Simulation summary

With PBE+D3(BJ), we obtain for WMo3S6Se2 (P3m1) (+4.5% biaxial strain in the (0001) plane) a strain component in the direction normal to (0001) of -1.602 %.

With DFT (PBE), we obtain for InAlP2 (P-4m2) a Hill-averaged shear modulus GH of 38.11 GPa, a Young's modulus (Voigt–Reuss–Hill average) of 96.92 GPa, an elastic constant C11 of 130.2 GPa, an elastic constant C12 of 29.72 GPa and an elastic constant C13 of 53.39 GPa.

With DFT (PBE), we obtain for Au2CuSn3 (C2/m) (ε_biax = +1.5% in the (001) plane, all other strains zero) a mean nearest-neighbour (NN) spacing of 2.763 Å, a shortest Au–X distance (X in the first shell) of 2.672 Å and a d_max from Au to its first coordination shell of 2.984 Å.

Calculations on PtAg3 (P2/m) with LAK yield an average volume per atom of 18.4 Å³/atom.

With DFT (PBE), we obtain for ScZn3C2 (P6/mmm) a theoretical band gap of 0.00 eV.

Calculations on Ba2FeNbO6 (P4/mmm) with AM05 yield a density of states within about 0.2 eV of the Fermi energy of 0.258 states/eV per atom, a degree of spin polarisation around EF of -43.73 % and a maximum atom-resolved spin moment of 3.316 Bohr magnetons.

With DFT (PBEsol), we obtain for TaNb3O8 (Cmmm) (uniaxial strain ∥ [001]: -1%) a density of states within about 0.4 eV of the Fermi energy of 0.432 states/eV per atom, a strain energy per atom of 1.003 meV atom⁻¹ and a uniaxial tensile stress (negative in compression) of -2.549 GPa.

With MACE-MPA-0 (machine-learned potential), we obtain for CsCl-type MgLa a speed of sound (longitudinal, polycrystalline) of 3.976 km s⁻¹, a transverse elastic wave velocity in the polycrystal of 2.289 km s⁻¹ and an elastic-constant Debye temperature TD of 240.5 K.

Calculations on Li2TaNbO6 (C2) (uniaxial strain ∥ [010]: +1.5%) with WC yield a conduction-band effective mass of 1.88 m₀.

Calculations on Mg2ZrSiO6 (R3) with DFT (PBEsol) yield a conduction-band effective mass of 0.77 m₀.

With DFT (PBE), we obtain for MnAu (Pm-3m) (uniaxial strain ∥ [001]: +0.5%) a magnetization M of 0.00 μB/atom.

With PW91, we obtain for Au2PdIn (P4/mmm) a density of states within about 0.2 eV of the Fermi energy of 0.416 states/eV per atom and an average electron speed at the Fermi level of 7.172 10⁵ m/s.

With r2SCAN meta-GGA, we obtain for A15 Ti3Ir (under biaxial strain of -2% in the (111) plane) a lattice parameter a of 4.989 Å, a density of 8.997 g/cm³, a mean nearest-neighbour (NN) spacing of 2.550 Å, a shortest Ti–X distance (X in the first shell) of 2.499 Å, a d_max from Ti to its first coordination shell of 3.124 Å and a strain component in the direction normal to (111) of 3.276 %. In the lab, unstrained Ti3Ir (Pm-3n) shows a = 5.012 Å (experimental value quoted from ICSD 641115).

With DFT (PBE), we obtain for Ti3WSi8 (Amm2) (uniaxial strain ∥ [100]: +1%) a density of states within about 0.4 eV of the Fermi energy of 0.423 states/eV per atom, a strain energy per atom of 0.992 meV atom⁻¹ and a uniaxial tensile stress (negative in compression) of 2.258 GPa.

With DFT-LDA, we obtain for Ga2Al3P5 (R3m) an average volume per atom of 20.0 Å³/atom.

Calculations on WSnSe4 (P3m1) with rev-vdW-DF2 yield a density of states within about 0.2 eV of the Fermi energy of 0.293 states/eV per atom.

With DFT-LDA, we obtain for GeSb4S4 (P-3m1) an average volume per atom of 23.3 Å³/atom.

With HSE06@PBE, we obtain for W3MoSe8 (Pmm2) (uniaxial strain ∥ [100]: -0.8%) a theoretical minimum direct band gap of 1.521 eV.

With HSE06@PBE, we obtain for AlBNAs (R3m) (-0.75% biaxial strain in the (0001) plane) a theoretical band gap of 0.85 eV.

With r2SCAN meta-GGA, we obtain for Ru5Pt3Ni2 (P2/m) (remark: doubtful: it includes the strain energy of another functional's geometry) a heat of formation of 0.14 eV/atom.

With DFT-LDA, we obtain for BaCaTi2O6 (P4/mmm) (remark: doubtful) a mh* (harmonic average over directions) of 1.141 m₀.

With r2SCAN meta-GGA, we obtain for MnCoB2 (I-4m2) (remark: doubtful: it includes the strain energy of another functional's geometry) a heat of formation of -0.35 eV/atom.

Calculations on CrPdOSe (Pm) (+1.6% uniaxial deformation along [001], cell otherwise fixed) with WC yield a magnetization M of 0.00 μB/atom.

Calculations on GaP (R-3m) with DFT (PBE) yield a theoretical band gap of 0.81 eV. When GaP (phase not stated) is measured, the band gap is 2.25 eV (298 K, from conductivity slope or optical absorption edge, not stated which).